Q: What does vdW-DF2 give for Bi substituting for Si (5-fold site) in CaCu4Si3 (P4/mmm) (1 in 12)?
A: The density of states N(E) averaged over approximately EF ± 0.4 eV is 0.341 states/eV per atom.

Task: estimate the DFT-LDA result for the (110) facet of orthorhombic Ag2GeS2Se (Cmc2_1) (12.0 Å film).
Answer: theoretical minimum vertical band gap 0.972 eV

Task: estimate the optB88-vdW result for the (110) facet of orthorhombic Bi2MgSr2 (Cmc2_1) (9.4 Å film).
Answer: electron affinity (EA) 2.10 eV

Q: What does MACE-MPA-0+D3(BJ) (machine-learned potential) give for a neutral vacant O site (site 1 of 4) in orthorhombic BiGd3O7 (Cmcm) (44-atom cell, from the pure elements)?
A: The ΔEf is 1.81 eV.

Q: What does r2SCAN meta-GGA give for orthorhombic NiErC2 (Amm2)?
A: The density of states N(E) averaged over approximately EF ± 0.2 eV is 0.856 states/eV per atom, the ⟨vF⟩ is 1.313 10⁵ m/s, the DOS spin polarization near EF is -70.04 % and the largest atomic spin magnetic moment is 2.914 μ_B.

Task: estimate the r²SCAN+D3(BJ)-ATM result for the (110) facet of orthorhombic GaZr3N (Cmcm) (12.9 Å film).
Answer: electron work function 3.31 eV

Task: estimate the GGA-PBEsol result for a thin film exposing the (001) face of Sn2Sr5 (about 8 Å thick).
Answer: lattice parameter a 7.532 Å, lattice parameter b 9.750 Å, average nearest-neighbor distance 3.288 Å and distance between the outermost atomic planes 6.980 Å

Q: What does RPA@r²SCAN give for monoclinic SnGeB4O6F4 (Cm)?
A: The formation energy is -2.46 eV per atom.

Task: estimate the LDA+U result for the (001) facet of monoclinic VTiO4 (P2_1/m) (17.9 Å film).
Answer: electron affinity (EA) 4.00 eV

Measurements on Cr2GaC (P63/mmc) find a = 2.884, c = 12.605 Å (powder XRD).
Q: What does GGA-PBEsol give for chromium gallium carbide MAX phase?
A: The lattice parameter a is 2.830 Å and the lattice constant c is 12.38 Å.

Task: estimate the rVV10 result for a vanadium dopant on a Hf site in monoclinic hafnium tritelluride (P2_1/m) (1 in 8) (remark: doubtful).
Answer: net spin magnetization integrated over the cell 0.486 μ_B

Task: estimate the GGA-PBEsol result for the (001) facet of orthorhombic Rh2MgSi (Cmcm) (14.0 Å film).
Answer: specific surface energy 2.20 J/m^2